{"compound": "Br4LiNa3", "space_group": "P-43m", "method": "GGA-PBEsol", "electron effective mass [m_e]": 0.41}
{"compound": "CdGeAs2", "space_group": "R3m", "system": "at 12 GPa", "method": "SevenNet-l3i5 (machine-learned potential)", "volume [Å³/atom]": 22.7}
{"compound": "Ba2ClCuO2", "space_group": "R-3m", "system": "+2% isotropic strain within the (0001) plane", "method": "GGA-PBEsol", "lowest optical phonon at the zone centre (negative if imaginary) [cm⁻¹]": 45.67, "mean electronic relative permittivity": 3.747, "long-wavelength refractive index (mean over directions)": 1.936, "birefringence (extraordinary less ordinary index)": -0.093}
{"compound": "mercury telluride", "space_group": "F-43m", "method": "PET-MAD-S 1.6+D3(BJ) (machine-learned potential)", "bulk modulus [GPa]": 41, "experiment": "bulk modulus = 42.3 GPa"}
{"compound": "antiperovskite CGaMn3", "system": "FM state", "method": "GGA-PBE", "formation energy [eV/atom]": -0.16}
{"compound": "titanium dioxide(B)", "space_group": "C2/m", "system": "ε_[010] = +0.75%, uniaxial", "method": "GFN1-xTB (tight binding)", "volume [Å³/atom]": 10.6, "experiment": "unstrained TiO2 (P42/mnm): volume = 10.41 Å³/atom (diffraction)"}
{"compound": "ScAgOSe", "space_group": "I41md", "system": "on the lattice of GdAgOSe", "method": "GGA-PBEsol", "mean distance to the nearest neighbour [Å]": 2.268, "mean distance from the Sc site to its first shell of neighbours [Å]": 1.865}
{"compound": "CsNaCd8Bi6", "space_group": "Pmmm", "method": "PET-OMat-S (machine-learned potential)", "formation energy [eV/atom]": -0.06}